First-principles data

Compound; Symmetry; Case; experiment; Method; Mean atomic volume [Å³ per atom]
FeGe3Y3; C2/m, no. 12; -; -; DFT-r2SCAN; 21.1
CrReTa2; Fm-3m, no. 225; spin polarization neglected; -; DFT-r2SCAN; 15.5
TlSc3N2; P63/mmc; -; -; DFT-r2SCAN; 15.2
CuO8P2V; P-1, no. 2; -; -; r²SCAN+U+rVV10; 10.8
Sc2Cu5Ga3; Cmc21; -; -; DFT-r2SCAN; 14.6
NiAs-type chromium antimonide; -; -; volume 19.88 Å³/atom (diffraction); DFT-r2SCAN; 20.9
Br4ORbW; C2/m, no. 12; -; -; r²SCAN+rVV10; 27.3
Ba3I2Si; Fddd, no. 70; -; volume 43.50 Å³/atom (diffraction); r²SCAN+rVV10; 43.4